First-principles data

Calculations on IrO$_{6}$Sr$_{2}$Ta in P2$_{1}$/c, no. 14 with DFT-r2SCAN yield an average volume per atom of 13 Å3/atom. Calculations on CsCuCd2Se3 in Ama2 with r2SCAN+rVV10 yield an average volume per atom of 28 Å3/atom. With r2SCAN+D4, we obtain for Au$_{2}$Cl$_{7}$Y in P1, no. 1 (non-spin-polarized) an average volume per atom of 27 Å3/atom. With r2SCAN+D4, we obtain for ordered Ta$_{0.5}$Nb$_{0.5}$SeCl in P3m1, no. 156 an average volume per atom of 21 Å3/atom. Calculations on Ta$_{2}$Tc$_{3}$Zr in P4/mmm, no. 123 with DFT-r2SCAN yield an average volume per atom of 16 Å3/atom. With r2SCAN+rVV10, we obtain for KAsS2 in Cc an average volume per atom of 28 Å3/atom. With DFT-r2SCAN, we obtain for Cu$_{3}$Li$_{8}$N$_{5}$Sr$_{2}$ in Cmmm, no. 65 an average volume per atom of 13 Å3/atom. With r2SCAN+rVV10, we obtain for PSn in P2/m, no. 10 an average volume per atom of 25 Å3/atom. Calculations on S$_{6}$Ti$_{2}$Zr in C2/m, no. 12 with r2SCAN+D4 yield an average volume per atom of 21 Å3/atom. With r2SCAN+rVV10, we obtain for In2TeSe in P-6m2 an average volume per atom of 32 Å3/atom. Calculations on Al$_{4}$B$_{3}$Li in P-3m1, no. 164 with DFT-r2SCAN yield an average volume per atom of 12 Å3/atom. With r2SCAN+rVV10, we obtain for BaCd$_{2}$Ge$_{2}$Li$_{2}$ in R-3m, no. 166 an average volume per atom of 22 Å3/atom. With DFT-r2SCAN, we obtain for Be$_{2}$H$_{2}$Ni$_{5}$ in I-4m2, no. 119 an average volume per atom of 8 Å3/atom. Calculations on CTi$_{2}$Zn in R-3m, no. 166 with DFT-PBEsol yield an average volume per atom of 13 Å3/atom. Calculations on rock-salt SrS in Fm-3m with DFT-r2SCAN yield an average volume per atom of 28 Å3/atom. In experiments on SrS (Fm-3m), the volume is 27.14 Å³/atom (diffraction). With optB86b-vdW, we obtain for S$_{6}$SbTa$_{2}$Tc in C2/m, no. 12 an average volume per atom of 20 Å3/atom. Calculations on C$_{2}$InN$_{3}$ in Ama2, no. 40 with optB86b-vdW yield an average volume per atom of 17 Å3/atom. Calculations on Ba$_{2}$Br$_{6}$Ca in P-62m, no. 189 with r2SCAN+rVV10 yield an average volume per atom of 31 Å3/atom. Calculations on ZnGeP2S6 in R3 with r2SCAN+D4 yield an average volume per atom of 22 Å3/atom. Calculations on Zr3S4 in Pm-3m with r2SCAN+rVV10 yield an average volume per atom of 20 Å3/atom. Calculations on Al$_{2}$Cu$_{9}$LiZn$_{7}$ in R3m, no. 160 with DFT-r2SCAN yield an average volume per atom of 13 Å3/atom. Calculations on ZnNi(CN)4 in P42/mmc with DFT-r2SCAN yield an average volume per atom of 36 Å3/atom. With DFT-HSE06, we obtain for BMg$_{3}$N$_{3}$ in P6$_{3}$/mmc, no. 194 an average volume per atom of 12 Å3/atom. Measurements on it find a volume of 12.46 Å³/atom (diffraction). With DFT-r2SCAN, we obtain for Br$_{2}$Cl$_{2}$Cu$_{3}$Rb in C2, no. 5 an average volume per atom of 27 Å3/atom.